Calculated properties

When Sr2Cu6P5 (I4/mmm) is calculated with r2SCAN, the V/N is 16 Å³ per atom. When it is measured, the volume is 16.06 Å³/atom (293 K, diffraction). When Sc5O7 (C2/m, monoclinic) is calculated with r2SCAN, the V/N is 11 Å³ per atom. We ran r2SCAN on Pd2GdBaP2 (P63/mmc, hexagonal) and found that its V/N is 22 Å³ per atom. When PbPo (Fm-3m, cubic) is calculated with r2SCAN, the V/N is 37 Å³ per atom. Experimentally, PbPo (Fm-3m) has a volume of 35.77 Å³/atom (diffraction). We ran r2SCAN+rVV10 on C6H3O4N2Cl (P21/c, monoclinic) and found that its V/N is 12 Å³ per atom. Experiment gives it a volume of 12.34 Å³/atom (150 K, diffraction). We ran r2SCAN on Ni3CaBaGe2 (Pmma, orthorhombic) and found that its V/N is 20 Å³ per atom. When FeCo10B3 (Cmc21) is calculated with r2SCAN, the V/N is 10 Å³ per atom. When NiVO3 (P-1) is calculated with r2SCAN+U, the V/N is 10 Å³ per atom. We ran r2SCAN+U on RhFeZnO4 (Imma, orthorhombic) and found that its V/N is 11 Å³ per atom. When rock-salt YAs (Fm-3m) is calculated with r2SCAN+rVV10, the V/N is 24 Å³ per atom. When it is measured, the volume is 24.21 Å³/atom (diffraction). When In2BaC2 (P-3m1, trigonal) is calculated with r2SCAN, the V/N is 19 Å³ per atom. We ran r2SCAN on α-Nb2C (Pnma, orthorhombic) and found that its V/N is 14 Å³ per atom. We ran r2SCAN on 1:2 ordered perovskite Ta2MgBa3O9 and found that its V/N is 14 Å³ per atom. As measured, Ta2MgBa3O9 (P-3m1) has a volume of 13.65 Å³/atom (diffraction). When Dy3S4 (I-43d) is calculated with r2SCAN, the V/N is 20 Å³ per atom. We ran r2SCAN+rVV10 on CdSnSb2 (I-42d) and found that its V/N is 34 Å³ per atom. We ran PBEsol on InZnTi2 (P4/mmm, tetragonal) and found that its V/N is 17 Å³ per atom. We ran HSE06 on YInO3 (Pm-3m) and found that its V/N is 14 Å³ per atom. Experimentally, YInO3 (P63cm) has a volume of 13.86 Å³/atom (diffraction). We ran HSE06 on Sr2VO9As2 (Cc, monoclinic) and found that its V/N is 13 Å³ per atom. We ran r2SCAN on GaNa5Ge2 (Ibam, orthorhombic) and found that its V/N is 22 Å³ per atom. We ran r2SCAN on V-phase Ni4Ti4Si7 and found that its V/N is 13 Å³ per atom. When ZrV3O9 (P21) is calculated with r2SCAN+U, the V/N is 13 Å³ per atom. When BaS2 (C2/c, monoclinic) is calculated with r2SCAN, the V/N is 30 Å³ per atom. As measured, it has a volume of 29.04 Å³/atom (diffraction). We ran r2SCAN+rVV10 on NbCuAg2Te4 (P-42m, tetragonal) and found that its V/N is 30 Å³ per atom. When HfMnP (Pnma) is calculated with r2SCAN, the V/N is 14 Å³ per atom. When rock-salt BaSe (Fm-3m) is calculated with r2SCANh, the V/N is 37 Å³ per atom. As measured, it has a volume of 35.94 Å³/atom (diffraction). When AlGa2InO6 (P-1, triclinic) is calculated with r2SCAN, the V/N is 11 Å³ per atom. We ran PBEsol on Co3Ta (R-3m, rhombohedral) and found that its V/N is 12 Å³ per atom. When Co3Ta (R-3m) is measured, the volume is 12.21 Å³/atom (diffraction). We ran r2SCAN on Cr3Se8 (R-3, rhombohedral) and found that its V/N is 21 Å³ per atom. We ran r2SCAN on Ni2LaGeH (Cmcm, orthorhombic) and found that its V/N is 14 Å³ per atom. We ran HSE06 on CrErTeO6 (P-31c, trigonal) and found that its V/N is 12 Å³ per atom. We ran HSE06 on Fe2P2O7 (P21/c) and found that its V/N is 11 Å³ per atom. Experimentally, Fe2P2O7 (P21/c) has a volume of 10.37 Å³/atom (296 K, diffraction). We ran r2SCAN+U on perovskite RhTbO3 and found that its V/N is 11 Å³ per atom. In the lab, RhTbO3 (Pnma) shows a volume of 11.51 Å³/atom (294 K, diffraction).